First-principles data

Crystal & Space group & System & Functional & Remark & Result & experiment \\
\hline
Ca2TiSnO6 & P4/mmm & - & MACE-MPA-0 (machine-learned potential) & - & ΔH$_f$ -2.7 eV/atom & - \\
B$_3$Sb$_2$As & Imm2 & - & DFT (LDA) & - & electron band mass 0.29 m_0 & - \\
PbSiCSn & R3m & at 4.5 GPa & rev-vdW-DF2 & - & lattice parameter a 3.257 Å; c lattice constant 51.18 Å; D$_{calc}$ 7.757 g cm⁻³; avg. NN distance r$_{NN}$ 2.346 Å; shortest Si–neighbor distance in the first coordination shell 1.822 Å; longest Si–X distance (X = first-shell neighbor) 1.961 Å & - \\
intermetallic TaNbW$_2$ & C2/m & ordered C2/m structure with 67% unlike-atom pairs & DFT-PBE & - & ΔH$_f$ -0.1 eV/atom & - \\
AsAl3B2N6 & P3m1 & - & DFT-PBE & - & D$_{calc}$ 3.756 g cm⁻³; avg. NN distance r$_{NN}$ 1.742 Å; lattice parameter a 2.928 Å; c lattice constant 15.58 Å; mean bond length between the As site and its 4 nearest neighbours 2.196 Å & - \\
Cd3SSeTe & P3m1 & -1.5% biaxial strain in the (0001) plane & DFT-PBEsol & - & average volume per atom 28 Å3/atom & - \\
Sn$_2$S$_3$Se & P2/m & - & DFT (LDA) & doubtful: it includes the strain energy of another functional's geometry & energy difference ΔE with respect to the P21/m ordered configuration 1.111 meV/atom & - \\
Sr6GaN5 & P63/mcm & - & DFT-PBE & - & hole effective mass m$_h$* harmonically averaged over directions 2.337 m_0; Voigt–Reuss–Hill shear modulus 27.72 GPa; Hill Young's modulus E$_H$ 72.10 GPa; elastic modulus C$_{11}$ 113.5 GPa; elastic modulus C$_{12}$ 45.45 GPa & - \\
CaHfCd4Sb4 & P2/m & - & MACE-MPA-0 (machine-learned potential) & doubtful: it relaxed to a cell whose proportions differ from the given one's by over 8% & ΔH$_f$ -0.2 eV/atom & - \\
HfSn$_2$GeO$_8$ & Cm & - & rSCAN & - & electron band mass 0.33 m_0 & - \\
rhombohedral Bi$_2$Se$_3$ & - & - & PBE+D4 & - & average volume per atom 28 Å3/atom & volume = 28.38 Å³/atom (diffraction) \\
Bi2Sb2P3I3 & Cm & - & PBE+D3(BJ) & - & lattice parameter a 21.79 Å; cell parameter along the b axis 3.889 Å; c lattice constant 7.217 Å; D$_{calc}$ 6.205 g cm⁻³; avg. NN distance r$_{NN}$ 2.718 Å; ∠(a, c) of the conventional cell 96.62 degrees & - \\
delafossite CuAlO$_2$ & R$\bar{3}$m & - & PBE+D3 & - & average volume per atom 10 Å3/atom & volume = 10.04 Å³/atom (diffraction) \\
intermetallic MnFePd$_6$ & Fm$\bar{3}$m & - & DFT-r2SCAN & - & electronic density of states near the Fermi level (within about 0.2 eV) 0.614 states/eV per atom; spin polarization near E$_F$ -42.89 %; Voigt–Reuss–Hill shear modulus 65.83 GPa; Hill Young's modulus E$_H$ 175.5 GPa; elastic modulus C$_{11}$ 228.7 GPa; elastic modulus C$_{12}$ 148.6 GPa & - \\
rhombohedral LaOF & R-3m & - & PET-OMAD-S+D3(BJ) (machine-learned potential) & - & bulk elastic modulus 119 GPa & - \\
scandium zinc aluminum carbide ScZnAlC$_2$ & P$\bar{4}$m2 & - & MACE-MPA-0 (machine-learned potential) & without LO-TO splitting & highest optical phonon frequency at Γ 576 cm^-1 & - \\
Sn4PbGeS6 & C2/m & - & PET-OMAD-S (machine-learned potential) & - & Voigt–Reuss–Hill shear modulus 24.83 GPa; Hill Young's modulus E$_H$ 65.02 GPa; ν$_{VRH}$ 0.309; longitudinal wave speed c$_L$ in a polycrystal 3.992 km s⁻¹; polycrystalline shear wave velocity 2.098 km s⁻¹; Θ$_D$ (elastic) 244.8 K & - \\
platinum palladium silicide Pt$_3$PdSi$_4$ & Pm & ε_[100] = -0.75%, uniaxial & RPBE+SOC & - & calculated energy band gap 0.0 eV & - \\
ScAlO3 & R-3c & - & DFT-PBE & - & electron band mass 2.12 m_0 & - \\
tantalum molybdenum carbide Ta$_5$MoC$_6$ & P$\bar{3}$m1 & - & DFT-PBE & - & electronic density of states near the Fermi level (within about 0.4 eV) 0.364 states/eV per atom & - \\
iridium nickel silicide IrNi$_3$Si$_4$ & Pm & -2% isotropic strain within the (100) plane & DFT-PBE & - & average volume per atom 13 Å3/atom & - \\
titanium ruthenium nickel silicide TiRuNi$_2$Si$_8$ & Cmmm & - & DFT-PBEsol & - & ΔH$_f$ -0.4 eV/atom & - \\
Fe2P-type BaCl$_2$ & - & - & HSE06@PBE & - & calculated E$_g$ (direct) 5.831 eV & - \\
Ca$_2$TiSiO$_6$ & P4/mmm & - & rigid-ion Morse (force field) & without LO-TO splitting & highest optical phonon frequency at Γ 824 cm^-1 & - \\
intermetallic Au$_3$AgCuIn & P$\bar{6}$m2 & at a pressure of 2.5 GPa & SevenNet-0 (machine-learned potential) & - & average volume per atom 17 Å3/atom & - \\
W3MoS8 & P-6m2 & +0.75% shear strain between [1-100] and [0001] & DFT-PBEsol & doubtful & electron band mass 0.53 m_0 & - \\
IrCo$_3$GeSi$_3$ & R3 & at a pressure of 7.5 GPa & DFT-PBEsol & - & average volume per atom 11 Å3/atom & - \\
half-Heusler LuNiSb & F-43m & - & DFT-r2SCAN & - & electron band mass 0.69 m_0 & - \\
intermetallic Ni$_2$CuAg & F$\bar{4}$3m & - & DFT (LDA) & - & magnetic moment per atom 0.1 Bohr magnetons per atom & - \\
SmLaSb$_2$Te$_2$ & P4mm & +0.75% isotropic strain within the (100) plane & DFT-PBEsol & - & average volume per atom 29 Å3/atom & - \\
MoRuN2 & Pnnm & - & WC & - & electronic density of states near the Fermi level (within about 0.2 eV) 0.773 states/eV per atom & - \\
Pb$_2$SSe & P4/nmm & - & DFT (LDA) & without LO-TO splitting & highest optical phonon frequency at Γ 190 cm^-1 & - \\